DFT results

According to DFT (r2SCAN), Sr₂ZrPbO₆ (P2₁/c) has a calculated density of 6.635 g/cm³, an average distance from each atom to its closest neighbor of 2.185 angstrom, an a of 5.828 angstrom, a unit cell dimension b of 5.910 angstrom, a lattice parameter c of 10.12 angstrom and a lattice parameter β (conventional cell) of 125.1 deg. At the DFT (r2SCAN) level, RuRhCdSn (F4̄3m) shows a calculated density of 11.13 g/cm³, an average distance from each atom to its closest neighbor of 2.762 angstrom, an a of 6.380 angstrom and an average nearest-neighbor distance at the 8-coordinate Cd site of 2.762 angstrom. According to DFT (r2SCAN), In₂AlGaB₂N₆ (P1) has a calculated density of 5.360 g/cm³, an average distance from each atom to its closest neighbor of 1.633 angstrom, an a of 5.238 angstrom, a unit cell dimension b of 5.302 angstrom, a lattice parameter c of 5.564 angstrom and a mean first-shell distance at the N site of 1.821 angstrom. At the DFT (r2SCAN) level, Nb₃Co₂Mg₃ (P6̄2m) shows a calculated density of 5.905 g/cm³, an average distance from each atom to its closest neighbor of 2.692 angstrom, an a of 7.330 angstrom, a lattice parameter c of 2.837 angstrom and an average nearest-neighbor distance at the 12-coordinate Mg site of 2.943 angstrom. At the DFT (PBEsol) level, Cu3Co4Ge2 (P-3m1) shows a calculated density of 9.462 g/cm³, an average distance from each atom to its closest neighbor of 2.399 angstrom, an a of 3.958 angstrom, a lattice parameter c of 7.393 angstrom and an average nearest-neighbor distance at the 8-coordinate Cu site of 2.438 angstrom. At the DFT (r2SCAN) level, TiAuZnSn (Pmmm) shows a calculated density of 10.22 g/cm³, an average distance from each atom to its closest neighbor of 2.843 angstrom, an a of 4.001 angstrom, a unit cell dimension b of 4.040 angstrom, a lattice parameter c of 4.312 angstrom and an average nearest-neighbor distance at the 12-coordinate Sn site of 2.913 angstrom. According to DFT (r2SCAN), RbAgF5 (C2/m) has a calculated density of 4.297 g/cm³, an average distance from each atom to its closest neighbor of 2.077 angstrom, a unit cell dimension b of 4.183 angstrom and a lattice parameter β (conventional cell) of 113.4 deg. At the DFT (PBEsol) level, VRh (Pmma) shows a calculated density of 9.672 g/cm³, an average distance from each atom to its closest neighbor of 2.584 angstrom, an a of 4.253 angstrom, a unit cell dimension b of 2.697 angstrom, a lattice parameter c of 4.607 angstrom and an average nearest-neighbor distance at the 12-coordinate V site of 2.654 angstrom. At the hybrid DFT (HSE06) level, AgCuZnSiTeSe3 (P1) shows a calculated density of 5.369 g/cm³, an average distance from each atom to its closest neighbor of 2.412 angstrom, an a of 5.797 angstrom, a unit cell dimension b of 5.863 angstrom, a lattice parameter c of 7.012 angstrom and a mean interatomic distance between selenium and its 4 nearest neighbouring atoms of 2.482 angstrom. In the lab, unstrained Lu2Ti2O7 (Fd-3m) shows a density of 7290 kg/m³. At the DFT (r2SCAN) level, pyrochlore Lu2Ti2O7 (Fd-3m) (-0.5% biaxial strain in the (001) plane) shows a calculated density of 7.460 g/cm³, an average distance from each atom to its closest neighbor of 2.004 angstrom, a smallest first-neighbour distance of oxygen of 1.943 angstrom, a maximum first-shell O–neighbour separation r_max of 2.160 angstrom and a lattice strain perpendicular to the (001) planes of 0.333 %. According to hybrid DFT (HSE06), BaSr₃Ag₄Se₆ (Cm) has a calculated density of 5.809 g/cm³, an average distance from each atom to its closest neighbor of 2.840 angstrom, an a of 15.96 angstrom, a unit cell dimension b of 4.325 angstrom, a lattice parameter c of 12.74 angstrom and a lattice parameter β (conventional cell) of 121.9 deg. According to DFT (r2SCAN), Cs₂MgZnSTe₂ (Cm) has a calculated density of 4.299 g/cm³, an average distance from each atom to its closest neighbor of 2.769 angstrom, an a of 14.19 angstrom, a unit cell dimension b of 4.528 angstrom, a lattice parameter c of 9.012 angstrom and a lattice parameter β (conventional cell) of 121.0 deg. When ZnSe (F-43m) is measured, the density is 5.263 g/cm³. At the DFT (r2SCAN) level, ZnSe (Pmmn) shows a calculated density of 4.867 g/cm³, an average distance from each atom to its closest neighbor of 2.437 angstrom, an a of 4.006 angstrom, a unit cell dimension b of 12.39 angstrom, a lattice parameter c of 5.954 angstrom and an average nearest-neighbor distance at the 4-coordinate Zn site of 2.463 angstrom. At the DFT (r2SCAN) level, TiPdNiIn (F4̄3m) shows a calculated density of 8.913 g/cm³, an average distance from each atom to its closest neighbor of 2.707 angstrom, an a of 6.251 angstrom and an average nearest-neighbor distance at the 8-coordinate In site of 2.707 angstrom. According to hybrid DFT (HSE06), Zn2GeSiBiSb3 (P1) has a calculated density of 5.802 g/cm³, an average distance from each atom to its closest neighbor of 2.624 angstrom, an a of 6.139 angstrom, a unit cell dimension b of 6.179 angstrom, a lattice parameter c of 7.470 angstrom and an average nearest-neighbor distance at the 4-coordinate Bi site of 2.717 angstrom. According to DFT (r2SCAN), Ta₄AuC₂S (P6̄m2) has a calculated density of 14.32 g/cm³, an average distance from each atom to its closest neighbor of 2.317 angstrom, an a of 3.242 angstrom, a lattice parameter c of 12.44 angstrom and an average nearest-neighbor distance at the 3-coordinate Ta site of 2.186 angstrom. According to hybrid DFT (HSE06), Li₂BaCaSb₂ (P3̄m1) has a calculated density of 4.320 g/cm³, an average distance from each atom to its closest neighbor of 3.004 angstrom, an a of 4.831 angstrom, a lattice parameter c of 8.269 angstrom and an average nearest-neighbor distance at the 3-coordinate Sb site of 2.820 angstrom. According to DFT (PBEsol), Gd₃GaO₆ (Cm) has a calculated density of 7.139 g/cm³, an average distance from each atom to its closest neighbor of 2.067 angstrom, an a of 11.95 angstrom, a unit cell dimension b of 3.448 angstrom, a lattice parameter c of 7.400 angstrom and a lattice parameter β (conventional cell) of 103.4 deg. At the DFT (r2SCAN) level, KRb₃Br₄F₄ (Amm2) shows a calculated density of 3.668 g/cm³, an average distance from each atom to its closest neighbor of 2.527 angstrom, an a of 5.652 angstrom, a unit cell dimension b of 5.652 angstrom, a lattice parameter c of 19.59 angstrom and an average Br nearest-neighbor distance of 2.377 angstrom. At the DFT (r2SCAN) level, Ag2CuGeS4 (I-4) shows a calculated density of 4.803 g/cm³, an average distance from each atom to its closest neighbor of 2.315 angstrom, an a of 5.635 angstrom, a lattice parameter c of 10.45 angstrom and an average nearest-neighbor distance at the 4-coordinate Ge site of 2.240 angstrom. At the DFT (r2SCAN) level, AgCaAsS₄ (I4̄) shows a calculated density of 3.280 g/cm³, an average distance from each atom to its closest neighbor of 2.319 angstrom, an a of 5.544 angstrom, a lattice parameter c of 11.57 angstrom and an average nearest-neighbor distance at the 4-coordinate Ca site of 2.730 angstrom. At the DFT (r2SCAN) level, Na2YSbTe4 (P2/m) shows a calculated density of 4.999 g/cm³, an average distance from each atom to its closest neighbor of 3.128 angstrom, an a of 7.697 angstrom, a unit cell dimension b of 4.417 angstrom, a lattice parameter c of 7.915 angstrom and a lattice parameter β (conventional cell) of 108.7 deg. According to DFT (r2SCAN), SrLaPdIn (F4̄3m) has a calculated density of 6.526 g/cm³, an average distance from each atom to its closest neighbor of 3.332 angstrom, an a of 7.696 angstrom and an average nearest-neighbor distance at the 8-coordinate Pd site of 3.332 angstrom. At the DFT (PBEsol) level, chromium tetraphosphide (CrP₄) (Immm) shows a calculated density of 3.677 g/cm³, an average distance from each atom to its closest neighbor of 2.266 angstrom, an a of 3.374 angstrom, a unit cell dimension b of 4.979 angstrom, a lattice parameter c of 9.459 angstrom and a mean first-shell distance at the P site of 2.497 angstrom. At the DFT (r2SCAN) level, AgTlSnCl₆ (P312) shows a calculated density of 3.870 g/cm³, an average distance from each atom to its closest neighbor of 2.575 angstrom, an a of 6.833 angstrom, a lattice parameter c of 6.830 angstrom and an average Cl nearest-neighbor distance of 2.461 angstrom. According to DFT (r2SCAN), NaInCl4 (I-4) has a calculated density of 2.311 g/cm³, an average distance from each atom to its closest neighbor of 2.439 angstrom and a mean first-shell distance at the Cl site of 2.379 angstrom. At the DFT (r2SCAN) level, Sc₄InN₂S (P6̄m2) shows a calculated density of 4.665 g/cm³, an average distance from each atom to its closest neighbor of 2.409 angstrom, an a of 3.319 angstrom, a lattice parameter c of 13.24 angstrom and an average nearest-neighbor distance at the 6-coordinate N site of 2.257 angstrom. Measurements on BaBiO2I (Cmcm) find a = 6.049, b = 14.022, c = 5.821 Å (diffraction, on the paper's own axes). At the hybrid DFT (HSE06) level, BaBiO₂I (Cmcm) shows a calculated density of 6.551 g/cm³, an average distance from each atom to its closest neighbor of 2.578 angstrom, an a of 6.090 angstrom, a unit cell dimension b of 14.42 angstrom and a lattice parameter c of 5.832 angstrom. At the DFT (r2SCAN) level, SrCa₂Mg₆N₆ (P3̄1m) shows a calculated density of 3.255 g/cm³, an average distance from each atom to its closest neighbor of 2.214 angstrom, an a of 6.166 angstrom, a lattice parameter c of 6.162 angstrom, a mean interatomic distance between strontium and its 6 nearest neighbouring atoms of 2.671 angstrom and a mean interatomic distance between calcium and its 6 nearest neighbouring atoms of 2.649 angstrom. According to DFT (r2SCAN), CdHg₃Bi₄As₄ (P3m1) has a calculated density of 9.097 g/cm³, an average distance from each atom to its closest neighbor of 2.896 angstrom, an a of 8.312 angstrom, a lattice parameter c of 5.643 angstrom, a mean interatomic distance between mercury and its 6 nearest neighbouring atoms of 3.176 angstrom and a mean interatomic distance between cadmium and its 6 nearest neighbouring atoms of 3.132 angstrom. According to DFT (r2SCAN), RbAgSi₂ (P4/mmm) has a calculated density of 2.231 g/cm³, an average distance from each atom to its closest neighbor of 2.588 angstrom, an a of 5.214 angstrom, a lattice parameter c of 6.832 angstrom and a mean first-shell distance at the Si site of 2.072 angstrom. At the hybrid DFT (HSE06) level, MgZn₃Si₂O₈ (Cm) shows a calculated density of 5.399 g/cm³, an average distance from each atom to its closest neighbor of 1.850 angstrom, an a of 9.501 angstrom, a unit cell dimension b of 2.758 angstrom, a lattice parameter c of 9.497 angstrom and a lattice parameter β (conventional cell) of 90.19 deg.